Experiment gives unstrained TiO2 (P42/mnm) a volume of 10.41 Å³/atom (diffraction). When TiO2-II (Pbcn) (+0.8% uniaxial strain along [001]) is calculated with GFN1-xTB (tight binding), the mean atomic volume is 9.2 Å³/atom.

We ran PET-MAD-S 1.6+D3(BJ) (machine-learned potential) on ordered Sb₂S₁.₅Se₁.₅ (Pm) ([010] axis strained uniaxially by +1%) and found that its mean atomic volume is 26.2 Å³/atom.